Task: estimate the SevenNet-l3i5 (machine-learned potential) result for bixbyite Al2O3 in Ia-3.
Answer: average volume per atom 9.0 Å³/atom
Experiment gives Al2O3 (R-3c) a volume of 8.48 Å³/atom (diffraction).

Q: What does DFT-LDA give for ZnCuO2 in P4mm, No. 99 (lattice fixed to that of ZnSnO2) (remark: doubtful)?
A: The DOS within ~0.2 eV of EF is 0.268 states/eV per atom.

Q: What does DFT-LDA give for Ba2BiTaO6 in I4/m (-1.2% uniaxial strain along [001])?
A: The strain energy Es is 1.775 meV/atom and the uniaxial stress (+ tensile, − compressive) is -3.222 GPa.

Task: estimate the r²SCAN result for KBiV2O6 in P4mm, No. 99.
Answer: largest local magnetic moment (spin contribution) 1.000 μ_B

Q: What does Stillinger-Weber (force field) give for Cd2SeTe in R3m (-1.5% biaxial strain in the (0001) plane) (remark: without LO-TO splitting)?
A: The maximum zone-center phonon frequency (no LO-TO splitting) is 246 cm-1.

Task: estimate the PBE+U result for CdMnO2 in C2/m, No. 12 ([100] axis strained uniaxially by -0.8%).
Answer: net magnetic moment μ 0.00 Bohr magnetons per atom

Q: What does optB86b-vdW give for Ti3Co3PbSi2 in P-62m, No. 189?
A: The average volume per atom is 14.3 Å³/atom.

Task: estimate the HSE06@PBE result for Ba2InTaO6 in P4/mmm, No. 123.
Answer: calculated bandgap energy 2.43 eV